First-principles data

zinc-blende ZnS (F-43m, no. 216), (111) biaxial strain, ε = +1% by PET-OMat-S (machine-learned potential) -> atomic volume 20.5 Å^3/atom [measured: unstrained ZnS (F-43m): volume 19.09 Å³/atom (diffraction)]